First-principles data

revPBE run on hcp zinc finished: resistivity times mean free path, ρλ (in the basal plane) = 10.55 10⁻¹⁶ Ω m², resistivity times mean free path, ρλ (along c) = 6.592 10⁻¹⁶ Ω m²
CHGNet 0.3.0 (machine-learned potential) run on BaH₂GeO₄ [I-42d], at p = 6 GPa finished: volume = 12.1 Å³/atom
PBE+U run on tin dioxide [P3₂21] finished: volume = 17.8 Å³/atom [experiment: SnO2 (P42/mnm): volume = 11.97 Å³/atom (diffraction)]
r²SCAN run on BaSn₂PAs [P4mm], at p = 1.5 GPa finished: lattice constant a = 5.099 Å, lattice constant c = 6.300 Å, density = 4.873 g/cm³, mean distance to the nearest neighbour = 2.759 Å, shortest distance from Ba to its first shell of neighbours = 3.036 Å, longest distance from Ba to its first shell of neighbours = 3.264 Å
LDA run on NiBN₂ [P-6m2] finished: density of states within about 0.2 eV of the Fermi level = 0.433 states/eV per atom
PBEsol run on In₂AlNSb₂ [Imm2] finished: volume = 24.4 Å³/atom
SevenNet-0 (machine-learned potential) run on ErMn2AlAs [I4mm] (remark: without LO-TO splitting) finished: highest zone-center phonon = 340 cm-1
PBE run on Ga₃AlN₄ [Cmmm] (remark: without LO-TO splitting) finished: highest zone-center phonon = 644 cm-1
PBEsol run on Al₄SbAs₃ [Amm2] finished: formation energy = -0.33 eV/atom
PET-OMat-S (machine-learned potential) run on Mg₄ZrSnSi₂N₈ [P1] (remark: without LO-TO splitting) finished: highest zone-center phonon = 811 cm-1
PBE+D3(BJ) run on AsVSe₄ [P-6m2] finished: magnetic moment = 0.16 μB/atom
PBEsol run on CsO₃Cl [P2₁/m] finished: calculated band gap = 5.50 eV
HSE06 run on silica [P6₂22], at p = 2.5 GPa finished: calculated smallest direct gap = 7.508 eV [experiment: SiO2 (P42/mnm) at ambient pressure: optical gap = 8.75 eV (single crystal, 290 K, optical absorption threshold)]
HSE06 run on WMo₃S₈ [Pmm2], [100]–[010] shear strain: +1.8% finished: calculated band gap = 1.35 eV
SCAN run on alpha-tin, +0.8% [001] uniaxial strain finished: density of states within about 0.2 eV of the Fermi level = 0.100 states/eV per atom
HSE06@PBE run on Ga3PAs2 [P3m1], -1% uniaxial strain along [1-100] finished: calculated band gap = 1.45 eV
PBE+D3(BJ) run on CuIn₂PS₂ [I-4m2] (remark: doubtful: differences from other cells or methods may come from unequal k-meshes, smearings or other settings; without LO-TO splitting) finished: highest zone-center phonon = 328 cm-1
PBE+rVV10L run on Co4SiGe3 [Cm] finished: density of states within about 0.2 eV of the Fermi level = 0.518 states/eV per atom
PBE+D3(BJ) run on CdHgZnS₃ [P3m1], (0001) biaxial strain, ε = -1% finished: volume = 23.1 Å³/atom
CHGNet 0.3.0 (machine-learned potential) run on Mn₂FeTe₃ [R-3c], at p = 8 GPa finished: volume = 16.6 Å³/atom
PBEsol run on CoAuCu₂Sn₄ [P2/m], (001) biaxial strain, ε = -1% finished: lattice constant a = 5.124 Å, lattice constant b = 4.048 Å, lattice constant c = 7.172 Å, density = 9.574 g/cm³, mean distance to the nearest neighbour = 2.592 Å, shortest distance from Au to its first shell of neighbours = 2.562 Å
HSE06 run on tin monosulfide, ultrathin sheet, in the SnSe lattice finished: ionization potential = 5.23 eV
r²SCAN run on AlB2-type scandium diboride [P6/mmm], -1.5% uniaxial deformation along [1-100], cell otherwise fixed finished: density of states within about 0.2 eV of the Fermi level = 0.281 states/eV per atom, mean Fermi velocity = 6.347 10⁵ m/s, energy relative to the unstrained cell = 3.892 meV/atom, uniaxial stress, positive in tension = -8.052 GPa
PBEsol run on MgRh6P4 [P-6m2], +1% biaxial strain in the (0001) plane finished: volume = 13.6 Å³/atom [experiment: unstrained MgRh6P4 (P-6m2): volume = 13.69 Å³/atom (diffraction)]
revTPSS run on CaFeOS [Cmc2₁], at p = 2 GPa finished: volume = 16.5 Å³/atom [experiment: CaFeOS (P63mc) at ambient pressure: volume = 17.29 Å³/atom (293 K, diffraction)]
LDA run on Pb₂BrI₃ [P3m1] (remark: doubtful: it includes the strain energy of another functional's geometry) finished: formation energy = -0.99 eV/atom
PET-OMat-S (machine-learned potential) run on dinickel boride [I4/mcm], (110) biaxial strain, ε = +1% finished: volume = 8.8 Å³/atom [experiment: unstrained Ni2B (I4/mcm): volume = 8.82 Å³/atom (diffraction)]
PBE run on Nb₂Se₃Te [P3m1], at p = 4 GPa finished: density of states within about 0.2 eV of the Fermi level = 0.962 states/eV per atom
LDA run on YTaBr₇Cl [P1], (100) biaxial strain, ε = -1.2% finished: volume = 27.7 Å³/atom
LDA run on HfTi₂NbSi₄ [Pmmm], (001) biaxial strain, ε = +2.4% finished: density of states within about 0.2 eV of the Fermi level = 0.597 states/eV per atom
PBEsol run on alpha-CsCl [Pm-3m] finished: volume = 33.5 Å³/atom [experiment: volume = 34.84 Å³/atom (diffraction)]
MACE-MPA-0 (machine-learned potential) run on HfWO₅ [I4mm] finished: volume = 20.0 Å³/atom